At the rigid-ion Morse (force field) level, GeSiO4 (Cc) (remark: doubtful: it relaxed to a cell whose proportions differ from the given one's by over 8%) shows a V/N of 21 Å3/atom.

According to rigid-ion Morse (force field), Mg2GeSiO6 (Cc) (-2.4% [001] uniaxial strain) (remark: doubtful: this method may have relaxed the cell to another structure than the given one) has a V/N of 11 Å3/atom.

At the PET-OMat-S+D3(BJ) (machine-learned potential) level, C2H8FN4O4P (Cc) shows a V/N of 9 Å3/atom. As measured, it has a volume of 9.40 Å³/atom (120 K, diffraction).

At the vdW-DF2 level, Fe3PtO (Pm-3m) (all spins aligned parallel) shows a V/N of 13 Å3/atom.